BaAuSb (space group P63/mmc); DFT (r2SCAN); cell volume per atom: 31.3 Å3/atom; vs experiment: volume 30.26 Å³/atom (293 K, diffraction)
Pb2HfZrO6 (space group R3); DFT (r2SCAN); cell volume per atom: 14.4 Å3/atom
monoclinic Cd₃RhLa (space group P2₁/m, no. 11); DFT (r2SCAN); cell volume per atom: 22.6 Å3/atom
Ag2Ga2Se3S (space group C2); DFT (r2SCAN); cell volume per atom: 23.9 Å3/atom
Sc3RhZn2 (space group Cmmm); DFT (r2SCAN); cell volume per atom: 17.8 Å3/atom
orthorhombic HgYCsSe₃ (space group Cmcm, no. 63); hybrid DFT (HSE06); cell volume per atom: 32.2 Å3/atom; vs experiment: volume 30.65 Å³/atom (153 K, diffraction)
tetragonal ordered CdTe₀.₅Se₀.₂₅S₀.₂₅ (space group I4̄, no. 82); r²SCAN+rVV10; cell volume per atom: 30.4 Å3/atom
Sc4O (space group Cmce); r²SCAN+rVV10; cell volume per atom: 19.2 Å3/atom